When Ba2CaSeO6 [Fm-3m] is calculated with r2SCAN+rVV10, the energy of mixing ΔE_mix (reference states: Ba3SeO6 and Ca3SeO6, both in space group R-3) is -120.1 meV atom⁻¹.
We ran r2SCAN on Au5Pt3 [P4/mmm] and found that its computed electronic band gap is 0.00 eV.
When 4H-ZnS (-1% uniaxial strain parallel to [0001]) is calculated with r2SCAN, the strain energy is 0.896 meV atom⁻¹ and the σ_uniaxial (tensile > 0) is -1.356 GPa.
When Zn2MgO3 [P-3m1] is calculated with MACE-MPA-0 (machine-learned potential), the formation enthalpy is -1.90 eV/atom.
When Nb3Ru4Ag [I4/mmm] is calculated with SevenNet-0 (machine-learned potential), the lowest ω_opt(Γ) (< 0 if imaginary) is 32.89 1/cm.
We ran PET-OMat-S (machine-learned potential) on WFeIrRh [I-4m2] and found that its polycrystalline shear modulus in the Voigt-Reuss-Hill approximation is 132.9 GPa, its Young's modulus (Voigt–Reuss–Hill average) is 327.6 GPa, its c11 is 294.4 GPa, its c12 is 125.9 GPa, its c13 is 163.4 GPa and its c33 is 373.5 GPa.
When BaZnO2 [P3121] is calculated with HSE06, the average volume per atom is 16.8 Å³ per atom. In experiments on BaZnO2 (P3121), the volume is 17.00 Å³/atom (diffraction).
When NaIH6 [R-3m] is calculated with HSE06, the B0 is 10 GPa.
We ran LDA on LiAgTa2S6 [R3] and found that its computed electronic band gap is 0.54 eV.
We ran PBEsol on TiNbC [Cm] (remark: doubtful: the cells may differ in a second way, such as a distortion that only some of them made, so their differences needn't come from the stated change) and found that its maximum zone-centre phonon frequency ω_max of the modelled cell is 672.1 1/cm.
We ran HSE06 on KLiBeTe2 [P3m1] and found that its CBM effective mass is 0.22 mₑ.
When LaAl2Si2 [P-3m1] is calculated with HISS, the average volume per atom is 21.6 Å³ per atom.
When SrIrO6I [P312] is calculated with r2SCAN+rVV10, the formation enthalpy is -1.32 eV/atom.
We ran r2SCAN+SOC on ZrIrGa5 [P4/mmm] and found that its formation enthalpy is -0.51 eV/atom.
We ran MN15-L on Pt3Se4Te2 [P3m1] (1 GPa) and found that its electronic density of states near the Fermi level (within about 0.2 eV) is 0.294 states/eV per atom.
We ran PBEsol+D3(BJ) on BeO [Pm-3n] (10 GPa) and found that its computed lowest direct bandgap is 5.323 eV. In the lab, BeO (wurtzite, P63mc) at ambient pressure shows a band gap of 10.6 eV.
When LaYGeMoO8 [I-4] is calculated with r2SCAN+D3(BJ), the reciprocal of the direction-averaged inverse hole effective mass is 2.468 mₑ and the maximum zone-centre phonon frequency ω_max of the modelled cell is 890.4 1/cm.
We ran HSE06 on Cr3MnGa2 [P4mm] and found that its average volume per atom is 11.9 Å³ per atom.
We ran RPA@r2SCAN on NiAs-type VS and found that its formation enthalpy is -1.09 eV/atom. Experiment gives it a formation enthalpy of -188 kJ/mol (B8, 298 K).
We ran HISS on HfNi4Au [F-43m] and found that its computed electronic band gap is 0.00 eV.
We ran PBEsol+D3 on ordered GaAlSTe1.5Se0.5 [P1] and found that its energy of mixing ΔE_mix (reference states: GaAlSSe2 and GaAlSTe2, both in space group Cc) is 9.998 meV atom⁻¹.
When Ag2PbSnCl6 [R3] is calculated with PET-MAD-S 1.6 (machine-learned potential), the c44 is 3.97 GPa, the Poisson's ratio (Voigt–Reuss–Hill average) is 0.437, the polycrystalline longitudinal sound velocity is 2.341 km s⁻¹, the speed of sound (shear waves, polycrystal) is 0.784 km s⁻¹ and the θD^el is 87.35 K.
When MgTiRhAl [F-43m] is calculated with LDA (remark: without LO-TO splitting), the maximum zone-center phonon frequency (no LO-TO splitting) is 371 1/cm.
We ran r2SCAN+D3(BJ)-ATM on SrTiSi2O7 [Cmcm] (+1.5% uniaxial strain parallel to [001]) and found that its static dielectric constant is 9.6.